Computed values

optB88-vdW run on wurtzite GaP (P6_3mc, No. 186), (11-20) facet, thickness t = 7.7 Å finished: electron affinity = 3.89 eV; vs observed: GaP (cubic, F-43m): electron affinity 3.8 eV
HSE06@PBE run on ordered In0.5Al0.5P (Pmc2_1, No. 26), (0 1 0) facet, thickness t = 20.8 Å (remark: doubtful: the step to a band edge, which was taken from another method's bands, may not hold here) finished: computed minimum vertical band gap = 2.441 eV; vs observed: In0.5Al0.5P (alloy, F-43m): smallest direct gap 2.69 eV (film, 5 K)
GGA-PBE run on D03 FeCo3 finished: D(E) averaged from about 0.4 eV below to about 0.4 eV above E_F = 1.246 states/eV per atom, spin polarization P close to the Fermi level = -75.14 %, maximum local spin moment = 2.646 Bohr magnetons, mixing energy relative to Fe and Co in the Im-3m structure = -36.73 meV per atom
GGA-PBE run on NbSn3S8, sheet (remark: doubtful: the cell and its end members may not have kept one structure) finished: enthalpy of mixing from the two-dimensional end members SnS2 and NbS2 of the same structure type = 53.67 meV per atom
PET-OMAD-S (machine-learned potential) run on W-Sn compound WSn2 (P6_222, No. 180), (0001) facet, thickness t = 10.0 Å finished: surface energy = 0.84 J/m2
GGA-PBEsol run on Ti3MoCN3 (Amm2, No. 38), Bi(Mo) center, 1 of 4 replaced finished: ΔE_sub = 5.79 eV
GGA-PBE run on ordered MgS0.5Se0.5 (R3m, No. 160) finished: computed VBM–CBM gap = 2.64 eV
rev-vdW-DF2 run on Fe-Co compound Fe3Co (P4/mmm, No. 123) finished: D(E) averaged from about 0.4 eV below to about 0.4 eV above E_F = 0.741 states/eV per atom, spin polarization P close to the Fermi level = -5.36 %, maximum local spin moment = 2.529 Bohr magnetons
optB88-vdW run on ordered Mg0.5Zn0.5Se, (11-20) slab, ≈8 Å thick, Se → Te substitution at the outermost Se sites finished: electron affinity = 3.70 eV
r2SCAN+D3(BJ) run on 2H-ScCuO2 (P63/mmc) finished: volume = 12.6 Å^3/atom; vs observed: volume 12.79 Å³/atom (300 K, diffraction)
AM05 run on zinc-blende InP (F-43m, No. 216), (1 1 0) facet, thickness t = 12.5 Å (remark: doubtful: the run may have ended in a false, metastable or unconverged electronic or spin state) finished: workfunction = 5.31 eV; vs observed: work function 4.45 eV (single crystal, (110) face, n-type surface)
PET-OMat-S (machine-learned potential) run on ordered Sc0.5In0.5N (R-3m, No. 166) finished: formation energy = -0.82 eV per atom
MACE-MPA-0 (machine-learned potential) run on Al2NP (R3m, No. 160), (11-20) facet, thickness t = 3.5 Å finished: surface energy = 0.64 J/m2
r²SCAN run on Li-Zn compound LiZn3 (P6_3/mmc, No. 194) finished: a-axis lattice constant = 5.434 angstrom, c-axis length = 4.312 angstrom
GGA-PBE run on W2Ni3Si Laves phase, neutral v(W) center, 36 atoms/cell finished: D(E) averaged from about 0.4 eV below to about 0.4 eV above E_F = 0.938 states/eV per atom
GGA-PBE run on cadmium zinc oxide (CdZn5O6) (P3m1, No. 156), P(O) center (site 4 of 6), 1 of 18 replaced (remark: doubtful) finished: ΔE_sub = 4.34 eV